Formula; Space group; System; Method; Result; measured
Mg14AlSb; P-6m2, no. 187; -; DFT-PBE; density 2.258 g/cm³; -
TlLuTe2; R-3m, no. 166; -; DFT-PBE; "density 7.698 g/cm³; mean distance to the nearest neighbour 3.164 Å; lattice constant a 4.391 Å; lattice constant c 24.60 Å; mean distance from the Lu site to its 6 nearest neighbours 3.056 Å"; density 7.73 g/cm³ (α-NaFeO2 type, X-ray density), a = 4.41, c = 24.26 Å (α-NaFeO2 type)
TaVO5; P2/m; at 15 GPa; DFT-PBEsol; "density 6.905 g/cm³; mean distance to the nearest neighbour 1.826 Å; shortest distance from V to its first shell of neighbours 1.756 Å; longest distance from V to its first shell of neighbours 2.052 Å; change in volume -14.11 %"; -
PtNi; R-3m, no. 166; -; DFT-PBE; "density 15.53 g/cm³; mean distance to the nearest neighbour 2.641 Å; lattice constant a 2.715 Å; lattice constant c 12.75 Å; mean distance from the Ni site to its 12 nearest neighbours 2.678 Å"; -
LiIrZn2; Fm-3m, no. 225; -; DFT-PBE; "density 9.948 g/cm³; mean distance to the nearest neighbour 2.615 Å; lattice constant a 6.039 Å; mean distance from the Zn site to its 8 nearest neighbours 2.615 Å"; -
tantalum disilicide; Fm-3m, no. 225; -; DFT-PBEsol; "density 7.273 g/cm³; mean distance to the nearest neighbour 2.600 Å; lattice constant a 6.005 Å; shortest distance from Ta to another atom 2.600 Å"; TaSi2 (P6222): density 9.14 g/cm³ (given as specific gravity)
MgAl2ZrO6; R32, no. 155; -; DFT-PBE; "density 4.557 g/cm³; mean distance to the nearest neighbour 1.924 Å; lattice constant a 5.147 Å; lattice constant c 12.65 Å; mean distance from the Mg site to its 3 nearest neighbours 2.013 Å"; -
eta-Cu2In; P6_3/mmc, no. 194; -; DFT-PBE; "density 8.609 g/cm³; mean distance to the nearest neighbour 2.619 Å; lattice constant a 4.477 Å; lattice constant c 5.375 Å; mean distance from the Cu site to its first shell of neighbours 2.838 Å"; a = 4.27, c = 5.24 Å (NiAs type)
TaAs; I41md; -; DFT-PBEsol; "density 12.44 g/cm³; mean distance to the nearest neighbour 2.597 Å; lattice constant a 3.432 Å; lattice constant c 11.60 Å; mean distance from the Ta site to its 6 nearest neighbours 2.603 Å"; a = 3.437, c = 11.646 Å (tetragonal NbAs-type, 300 K, powder XRD)
Ti3Al3C5; P63/mmc; -; DFT (r2SCAN); "density 4.039 g/cm³; mean distance to the nearest neighbour 2.051 Å; lattice constant a 3.211 Å; lattice constant c 26.21 Å; mean distance from the Ti site to its 6 nearest neighbours 2.247 Å"; -
wurtzite ZnO; P63mc; -; DFT-PBEsol; "density 5.697 g/cm³; mean distance to the nearest neighbour 1.973 Å; lattice constant a 3.238 Å; lattice constant c 5.226 Å; shortest distance from Zn to another atom 1.973 Å"; density 5.68 g/cm³ (zincite, from specific gravity), a = 3.252, c = 5.203 Å
BaVO3; Pm-3m; -; DFT-PBE; "density 6.286 g/cm³; mean distance to the nearest neighbour 2.148 Å; lattice constant a 3.967 Å; mean distance from the V site to its 6 nearest neighbours 1.983 Å"; a = 3.943 Å (295 K, Rietveld analysis of diffraction data)